Computed values

GGA-PBE run on Pd3Nb2S8 [Pbam, No. 55], on the lattice of Pd3Nb2Se8 finished: computed smallest direct gap = 1.000 eV
r2SCANh run on layered LCO, +4.5% uniaxial strain along [0001], other dimensions held finished: computed smallest direct gap = 3.294 eV
GGA-PBEsol run on ordered In0.5Al0.5Sb [Pmn21, No. 31], +1.5% biaxial strain in the (100) plane, other dimensions held finished: computed smallest direct gap = 0.181 eV
LDA run on Mg2ZnO3 [P3m1, No. 156], -0.8% biaxial strain in the (0001) plane finished: computed smallest direct gap = 1.809 eV
HSE run on Pd2TeSeS2 [Pc, No. 7], +1.2% uniaxial strain along [001] finished: computed smallest direct gap = 1.727 eV
HSE06@PBE run on clinopyroxene MgGeO3 [C2/c] finished: computed smallest direct gap = 4.449 eV [experiment: MgGeO3 (Pbca): optical gap 5.68 eV (polycrystal, 295 K, diffuse reflectance)]
GW (G₀W₀@PBE) run on 4H-silicon carbide [P63mc, No. 186], +2% biaxial strain in the (0001) plane finished: computed smallest direct gap = 4.215 eV [experiment: unstrained SiC (cubic, F-43m): smallest direct gap 6.0 eV (300 K)]
HSE06@PBE run on W3MoS8, sheet finished: computed smallest direct gap = 2.386 eV
PBE0@PBE run on In3Ga2AlP6 [P3m1, No. 156] finished: computed smallest direct gap = 2.232 eV
HSE06@PBE run on Ba2CaHf3O9 [Amm2, No. 38], +2.4% uniaxial strain along [100] finished: computed smallest direct gap = 5.579 eV
GGA-PBEsol run on WSeTe [P-6m2] finished: computed smallest direct gap = 0.728 eV
HSE06@PBE run on cubic antiperovskite Ca3NBi finished: computed smallest direct gap = 1.324 eV
PBE+D3(BJ) run on WSSe [P-6m2, No. 187], -1% biaxial strain in the (0001) plane finished: computed smallest direct gap = 1.139 eV [experiment: WSSe (alloy, P63/mmc): optical gap 1.77 eV (1 layer, micro-photoluminescence peak)]
GGA-PBEsol run on ordered CdS0.2Te0.8 [R3m, No. 160] finished: computed smallest direct gap = 0.323 eV
HSE06@PBE run on silver tantalate [Pm-3m, No. 221], on the lattice of KTaO3 finished: computed smallest direct gap = 4.119 eV
vdW-DF-C09 run on zinc sulphide [P63mc, No. 186], +1.6% biaxial strain in the (11-20) plane finished: computed smallest direct gap = 2.178 eV [experiment: unstrained ZnS (β, F-43m): band gap 3.54 eV (300 K)]